Calculated properties

1. W-Mo compound W3Mo5 (space group C2): r2SCAN meta-GGA smallest first-neighbour distance of tungsten 2.734 Å, longest W–neighbour distance in the first coordination sphere 2.744 Å
2. TiSi2O6 (space group C222), (001) plane strained biaxially by -1%: DFT-LDA calculated electronic band gap 4.1 eV
3. SnGeSiN4 (space group Cm), (001) plane strained biaxially by -0.5%: PBE0@PBE calculated electronic band gap 3.0 eV
4. Ag-In compound AgIn (space group P-6m2): r2SCAN meta-GGA lowest q = 0 optical phonon frequency ν_opt (minus sign if imaginary) 69.05 cm-1
5. VPtS2Se2 (space group P3m1): PBE+D3(BJ) magnetic moment 0.2 μ_B/atom
6. mullite-type Bi2Al4O9: PET-MAD-S 1.6 (machine-learned potential) average volume per atom 12 Å³/atom; vs observed: volume 11.91 Å³/atom (diffraction)
7. macedonite (lead titanate), (001) plane strained biaxially by +2.4%, remaining dimensions unchanged: DFT (PBEsol) ε_s 128; vs observed: unstrained PbTiO3 (perovskite, P4mm): static permittivity 190 (practical ceramic, possibly modified)
8. RuCu3 (space group Cmmm), on the lattice of CoCu3: DFT (PBEsol) (remark: doubtful) near-Fermi-level density of states (DOS, window half-width ≈ 0.2 eV) 0.383 states/eV per atom
9. hafnium oxide (space group P4_2/nmc), under uniaxial strain of +3% in the [001] direction, other dimensions fixed: HSE06@PBE calculated lowest direct band-gap energy E_dir 6.595 eV; vs observed: unstrained HfO2 (monoclinic, P21/c): smallest direct gap 5.61 eV (powder, 300 K, diffuse reflectance)
10. Sc4HfZrO10 (space group Amm2): DFT (PBEsol) ΔE_f -3.6 eV atom⁻¹
11. SbInSe2Te, ultrathin sheet, biaxial strain ε_∥ = +0.5%: HSE06@PBE calculated lowest direct band-gap energy E_dir 0.696 eV
12. C14 CaMg2: PET-OMat-S (machine-learned potential) arithmetic mean of the Voigt and Reuss shear moduli 13.69 GPa, polycrystalline Young's modulus (Hill) 35.56 GPa, elastic constant C11 51.33 GPa, elastic constant C12 22.62 GPa, elastic constant C13 16.93 GPa, elastic constant C33 49.91 GPa; vs observed: shear modulus 21.3 GPa (Voigt average from measured stiffnesses), C11 56.25 GPa (hexagonal, single crystal, 298 K, adiabatic), C12 17.6 GPa, C13 15 GPa (hexagonal, single crystal, 298 K, adiabatic), C33 61.63 GPa (hexagonal, single crystal, 298 K, adiabatic)
13. GaBNSb (space group P3m1), +3.6% shear strain between [11-20] and [1-100]: DFT (PBE) near-Fermi-level density of states (DOS, window half-width ≈ 0.2 eV) 0.135 states/eV per atom
14. LaCuOSe (space group P4/nmm), +1% biaxial strain in the (001) plane: DFT (PBEsol) total energy per atom referenced to zero strain 1.564 meV/atom, average in-plane normal stress (+ tensile, − compressive) 1.482 GPa
15. iron nickel boride Fe3NiB2 (space group Cmcm), (001) plane strained biaxially by +1%: DFT (PBEsol) near-Fermi-level density of states (DOS, window half-width ≈ 0.4 eV) 0.817 states/eV per atom, spin polarisation near the Fermi level -16.64 %, largest on-site spin moment 1.849 μB, total energy per atom referenced to zero strain 2.524 meV/atom, average in-plane normal stress (+ tensile, − compressive) 4.697 GPa
16. potassium trisulfide (space group Cmc2_1), (001) plane strained biaxially by +1.5%: r2SCAN+D3(BJ)-ATM (remark: without LO-TO splitting) highest Γ-point phonon frequency 462 cm-1
17. CrFeAl2Ge2 (space group P-4m2), +1% biaxial strain in the (100) plane: PET-OMat-S (machine-learned potential) total energy per atom referenced to zero strain 2.272 meV/atom, average in-plane normal stress (+ tensile, − compressive) 2.336 GPa
18. CdMgSSe (space group P3m1): MACE-MPA-0 (machine-learned potential) ΔE_f -1.0 eV atom⁻¹
19. CoNiCuAl3 (space group Amm2): DFT-LDA near-Fermi-level density of states (DOS, window half-width ≈ 0.2 eV) 0.430 states/eV per atom
20. Mg2SiGeN4 (space group Pc), +1.5% biaxial strain in the (010) plane: PBEsol+D3(BJ) calculated electronic band gap 3.3 eV
21. L10 AuCu: DFT (PBE) average volume per atom 15 Å³/atom; vs observed: volume 14.39 Å³/atom (diffraction)
22. SnGeTe2 (space group R-3m): DFT (PBE) ΔE_f -0.2 eV atom⁻¹
23. cadmium manganese zinc telluride CdMn2ZnTe4 (space group Cm), (001) plane strained biaxially by +2%: DFT (PBE) largest on-site spin moment 4.811 μB
24. cubic zirconium carbide: DFT (PBE) near-Fermi-level density of states (DOS, window half-width ≈ 0.2 eV) 0.154 states/eV per atom, average electron speed at the Fermi level 5.650 10⁵ m/s, arithmetic mean of the Voigt and Reuss shear moduli 163.3 GPa, polycrystalline Young's modulus (Hill) 393.5 GPa, elastic constant C11 462.0 GPa, elastic constant C12 102.4 GPa; vs observed: shear modulus 162 GPa, Young's modulus 402 GPa (before irradiation), C11 472 GPa (cubic, single crystal, 298 K), C12 100 GPa (roughly, at room temperature, from phonon dispersion curves)
25. HGaO2 (space group Pnnm): MACE-MPA-0 (machine-learned potential) ΔE_f -1.7 eV atom⁻¹; vs observed: HGaO2 (Pnma): formation enthalpy -705.1 kJ/mol (powder, from solubility measurements and heat-capacity entropy)
26. Ga6P2AsSb3 (space group Pm), -1.6% biaxial strain in the (001) plane: DFT (PBEsol) total energy per atom referenced to zero strain 5.787 meV/atom, average in-plane normal stress (+ tensile, − compressive) -2.340 GPa
27. Cd2Hg2Cl3I5 (space group Pmm2): PET-OMAD-S+D3(BJ) (machine-learned potential) (remark: doubtful: it relaxed to a cell whose proportions differ from the given one's by over 8%; without LO-TO splitting) highest Γ-point phonon frequency 271 cm-1
28. Pt3NiGe2Si2 (space group Pm): PET-OMat-S (machine-learned potential) ΔE_f -0.5 eV atom⁻¹
29. Cd6S4SeTe (space group P3m1): DFT (PBEsol) lowest q = 0 optical phonon frequency ν_opt (minus sign if imaginary) 19.98 cm-1
30. nickel cadmium oxide NiCdO4 (space group Amm2), at 5 GPa: vdW-DF-C09 calculated electronic band gap 0.0 eV
31. MgZnSi2O6 (space group R3): rigid-ion Morse (force field) (remark: without LO-TO splitting) highest Γ-point phonon frequency 920 cm-1
32. nickel selenide, ultrathin sheet: DFT (PBEsol) lowest q = 0 optical phonon frequency ν_opt (minus sign if imaginary) 101.6 cm-1